ordered Si₀.₅Ge₀.₅ (space group Pmma, no. 51), (001) facet, slab thickness 16.6 Å, H-passivated by DFT-LDA -> ionisation energy 4.70 eV
ordered PdTe₀.₅Se₁.₅, 2D form by DFT (PBE) (remark: doubtful) -> ionisation energy 5.20 eV
orthorhombic barium chloride (space group Pnma, no. 62), (010) facet, 4.7 Å slab by rSCAN -> ionisation energy 8.24 eV
HfZrS₂Se₂ (space group Cm, no. 8), 2D form, thickness 1 layer by PBE+D3(BJ) -> ionisation energy 5.72 eV
SnPtS₄ (space group C2/m, no. 12), 2D form, 2-layer stack by rev-vdW-DF2 -> ionisation energy 6.19 eV
tetradymite-type Sb2SeTe2 (space group R-3m), sheet, 1 layer by rVV10 -> ionisation energy 5.18 eV
ordered Sc₀.₅Ga₀.₅N (space group P3m1, no. 156), (11-20) facet, 8.5 Å slab by SCAN -> ionisation energy 4.53 eV
ordered In₀.₅Ga₀.₅Se (space group R3m, no. 160), 2D form, thickness 1 layer by PBE+D3(BJ) (remark: doubtful) -> ionisation energy 6.05 eV
RbTlTe (space group Pnma, no. 62), (010) facet, 10.2 Å slab by HSE06@PBE -> ionisation energy 4.13 eV
ZnGeBr₆ (space group R3, no. 146), 2D form, thickness 1 layer by PBE+D3(BJ) -> ionisation energy 6.90 eV
tetragonal zirconium dioxide, (100) facet, 9.1 Å slab by DFT (PBE) -> ionisation energy 5.06 eV
2H-tungsten disulphide, 2D form, 2-layer stack by DFT-LDA -> ionisation energy 5.58 eV [experiment: WS2 (R3m): ionisation energy 5.74 eV (film, 1 layer)]
platinum(IV) sulfide (space group Pa-3, no. 205), (001) facet, 8.7 Å slab by DFT (PBE) (remark: doubtful: the cells may differ in a second way, such as a distortion that only some of them made, so their differences needn't come from the stated change) -> ionisation energy 5.27 eV
aluminium sulfide (space group R-3c, no. 167), (0001) facet, 5.4 Å slab by optB86b-vdW -> ionisation energy 6.07 eV
3C-silicon carbide (space group F-43m, no. 216), (110) facet, slab thickness 6.2 Å, H-passivated by DFT (PBE) -> ionisation energy 5.17 eV
diamond cubic Si (space group Fd-3m), (111) surface, 12.6 Å film, hydrogen-capped by HSE06@PBE -> ionisation energy 5.08 eV
titanium monocarbide (space group P6₃/mmc, no. 194), (0001) facet, 8.6 Å slab by DFT (PBE) -> ionisation energy 4.46 eV
α-GeSe (space group Pnma), sheet, 1 layer by DFT-LDA -> ionisation energy 4.38 eV [experiment: GeSe (orthorhombic (GeS-type, Pnma)): ionisation energy 5.47 eV (photoemission)]
ordered AlTe₀.₅S₀.₅, 2D form by HSEsol (remark: doubtful) -> ionisation energy 5.47 eV
SnGe₂STe₂ (space group Cm, no. 8), (010) facet, 6.3 Å slab by HSE06@PBE -> ionisation energy 4.97 eV
RbBr (space group Pm-3m), (110) surface, 11.2 Å film by HSE06@PBE -> ionisation energy 6.05 eV
corundum-type indium(III) oxide (space group R-3c, no. 167), (0001) facet, 9.7 Å slab by DFT (PBEsol) -> ionisation energy 6.60 eV [experiment: In2O3 (Ia-3): ionisation energy 8.15 eV]
GaAlAsSb (space group R3m, no. 160), (11-20) facet, 10.6 Å slab by DFT (PBE) -> ionisation energy 4.83 eV
Al2PAs (space group R3m), (11-20) surface, 6.0 Å film by HSEsol -> ionisation energy 5.93 eV
antimony oxysulfide, 2D form by DFT (PBEsol) -> ionisation energy 5.32 eV
SnGeTe2 (space group Cm), (010) surface, 4.3 Å film by DFT (PBE) -> ionisation energy 4.58 eV
2H-calcium digermanide, (11-20) facet, 8.0 Å slab by PBE+D3(BJ) -> ionisation energy 4.15 eV
ordered In₀.₅Ga₀.₅S (space group R3m, no. 160), 2D form, thickness 1 layer by DFT-LDA (remark: doubtful) -> ionisation energy 6.58 eV
ordered Hf₀.₅Ti₀.₅O₂ (space group Pc, no. 7), (010) facet, 10.0 Å slab by DFT (PBE) -> ionisation energy 7.22 eV
rocksalt aluminum nitride, (001) facet, 8.1 Å slab by DFT-LDA -> ionisation energy 5.01 eV [experiment: AlN (P63mc): ionisation energy 9.5 eV (air-exposed epitaxial film, unchanged after sputter and anneal, synchrotron ARUPS)]
Ga₂NP (space group P3m1, no. 156), (11-20) facet, 5.3 Å slab by optB88-vdW -> ionisation energy 5.66 eV
WSSe, point defect S_W× in a sheet, 36-atom supercell by HSE06@PBE (remark: doubtful) -> ionisation energy 5.36 eV